First-principles data

Al1 Fe2 Ga2 Lu1 (space group P6/mmm) | PBE | V/N: 15.8 A^3/atom
MnO2 (space group P42nm), -3% biaxial strain in the (001) plane, other dimensions held | PBE | m<sub>e</sub>*: 1.22 m_e
Al1 Hf1 (space group P-6m2) | PBE | V/N: 19.7 A^3/atom
Bi2 Ge2 Te5 (space group Cm), -2.4% isotropic strain within the (001) plane | GW (G₀W₀@PBE) (remark: doubtful: the k-points may have missed a band edge, or a crossing of bands) | computed direct band gap: 0.433 eV
Hf1 O4 Zr1 (space group Pban) | HSE06@PBE | computed direct band gap: 6.350 eV
As2 Ga2 In2 P1 Sb1 (space group C2), at a pressure of 4 GPa | PBE+D3 | V/N: 25.2 A^3/atom
As2 P2 Zn4 Zr1 (space group P4/mmm), +2% isotropic strain within the (001) plane | PBEsol | V/N: 19.7 A^3/atom
O1 Zn1 | PBE+D3 | incompressibility: 155 GPa; vs lab value: bulk modulus = 143 GPa (hexagonal, 293 K, polycrystal average from single-crystal data)
Ag2CuSn (space group Pm), +2.4% biaxial strain in the (001) plane | PBEsol | V/N: 17.1 A^3/atom
rock-salt AgCl (space group Fm-3m), -1% isotropic strain within the (001) plane | LDA | strain energy: 1.252 meV per atom | mean in-plane stress σ<sub>∥</sub> (positive = tensile): -1.007 GPa
nitratine (NaNO<sub>3</sub>) | PBE | V/N: 13.2 A^3/atom; vs lab value: volume = 12.48 Å³/atom (293 K, diffraction)
cubic perovskite PbSnO<sub>3</sub> (space group Pm-3m) | r2SCAN | V/N: 13.5 A^3/atom; vs lab value: PbSnO3 (Fd-3m): volume = 15.39 Å³/atom (diffraction)
Al2 Nb1 Ni1 (space group I4/mmm) | r2SCAN | ΔE<sub>f</sub>: -0.18 eV per atom
Bi1 Cs2 Sb1 Te4 (space group C2/m) | PBEsol | lowest ω<sub>opt</sub>(Γ) (< 0 if imaginary): 42.51 1/cm
Bi1 In2 Ni6 Sb1 (space group Pmm2), ε<sub>biax</sub> = +1% in the (100) plane, all other strains zero | PET-OMat-S (machine-learned potential) | strain energy: 2.450 meV per atom | mean in-plane stress σ<sub>∥</sub> (positive = tensile): 2.364 GPa
O8 Si3 Ti1 (space group R3m) | PBEsol | a-axis length: 5.380 Å | lattice parameter c: 26.95 Å | theoretical density: 1.918 g/cm3 | mean NN distance: 1.630 Å | shortest Ti nearest-neighbour distance: 1.770 Å | maximum distance from Ti to its first-shell neighbors: 1.812 Å
Al1 C2 Ta3 (space group P6<sub>3</sub>/mmc), +1.2% isotropic strain within the (0001) plane | r2SCAN | computed E<sub>g</sub>: 0.00 eV
La2 O6 Sc1 Ti1 (space group P4/mmm), at a pressure of 8 GPa | PBE (remark: doubtful) | largest local magnetic moment (spin contribution): 0.149 Bohr magnetons
AgCdCrF6 (space group P-31c) | PBE+U | magnetic moment: 0.33 Bohr magnetons per atom
Bi2 Tl1 (space group P6/mmm) | PW91 (remark: doubtful) | ⟨v<sub>F</sub>⟩: 10.01 10⁵ m/s
Ag1 Mo2 Pt1 (space group Pmm2), under uniaxial strain of +1% in the [001] direction | PBE | V/N: 15.9 A^3/atom
Cd1 Ge8 Ni1 (space group C222) | revPBE | DOS near E<sub>F</sub> (about ±0.2 eV): 0.443 states/eV per atom
As2 In5 P3 (space group R3m) | LDA | V/N: 25.7 A^3/atom
O2 Si1 (space group Fd-3m) | PBE | V/N: 17.7 A^3/atom; vs lab value: volume = 15.04 Å³/atom (diffraction)